Compound & Space group & System & Functional & Remark & Result & experimental value \\
\hline
BaSr$_{2}$O$_{3}$ & P$\bar{3}$m1 & - & HSE06+BSE & - & RI at 589 nm (incl. excitons) 2.046 & - \\
Ti$_{2}$Au$_{2}$In$_{3}$Ga & Fmmm & - & HSE06 & - & calculated energy gap 0.00 eV & - \\
B6P & R-3m & at 10 GPa & PET-MAD-S 1.6 (machine-learned potential) & - & average lattice thermal conductivity at room temperature 157.6 W/m-K; lattice thermal conductivity perpendicular to the c axis at room temperature 169.6 W/m-K; c-axis component of the lattice thermal conductivity tensor at room temperature 133.6 W/m-K; orientation-averaged phonon thermal conductivity at room temperature for isotopically pure material 175.3 W/m-K & B6P (R-3m) at ambient pressure: thermal conductivity 0.38 W/(cm K), or 38 W/(m K) (polycrystal, 298 K, impure oligocrystalline sample); B6P (boron carbide type, R-3m) at ambient pressure: thermal conductivity 38 W/(m K) (polycrystal, 300 K) \\
Mo3Al & Immm & - & PBEsol & - & atomic volume 15.1 A^3/atom & - \\
Mg$_{3}$In$_{2}$ & P$\bar{3}$m1 & - & HSEsol+SOC & - & calculated energy gap 0.00 eV & - \\
Na2AlI3 & Immm & - & PBEsol & - & total (electronic + ionic) dielectric constant 19.9 & - \\
Sc$_{2}$NiAs & Amm2 & - & r2SCAN & - & longest center-to-vertex distance in the Sc coordination polyhedron 2.938 angstrom & - \\
Hg2STe & P3m1 & - & PBEsol & - & lowest zone-center optical phonon frequency (negative if imaginary) 13.00 1/cm & - \\
In$_{3}$Ga$_{2}$AlP$_{6}$ & P$\bar{4}$m2 & - & PBEsol & - & direction-averaged hole mass m$_{h}$ (harmonic mean) 0.193 m_e; G$_{H}$ 39.53 GPa; E$_{Hill}$ 100.9 GPa; elastic stiffness c11 136.0 GPa; elastic stiffness c12 32.20 GPa & - \\
AgNa$_{2}$LaI$_{6}$ & R3 & - & PBEsol & - & total (electronic + ionic) dielectric constant 9.9 & - \\
Au$_{2}$GeS$_{3}$ & Cc & - & HSE06 & - & effective mass of electrons 0.28 m_e & - \\
zinc-blende Si$_{0.5}$Ge$_{0.5}$ & - & +1.5% biaxial strain in the (111) plane & TASK & - & calculated min. direct gap 2.316 eV & - \\
Sr$_{2}$As$_{2}$O$_{2}$Te$_{2}$Se & C2/m & - & DD-r2SCANH+SOC & - & calculated energy gap 1.14 eV & - \\
RbAuS & Cmcm & - & PBEsol & - & D$_{calc}$ 5.944 g/cm³; average distance from each atom to its closest neighbor 2.651 angstrom; a-axis lattice constant 6.574 angstrom; b-axis lattice constant 8.135 angstrom; cell parameter along the c axis 6.572 angstrom; average distance from the Rb site to its 13 nearest neighbors 3.635 angstrom & a = 6.639, b = 8.119, c = 6.596 Å (diffraction, on the paper's own axes) \\
Cs$_{2}$Mg$_{2}$CuAgSe$_{4}$ & C2/m & - & HLE16 & doubtful & direction-averaged hole mass m$_{h}$ (harmonic mean) 1.695 m_e & - \\
TiNbSi$_{3}$C$_{5}$ & P3m1 & - & MS2 & doubtful: it includes the strain energy of another functional's geometry & E$_{f}$ 0.03 eV atom⁻¹ & - \\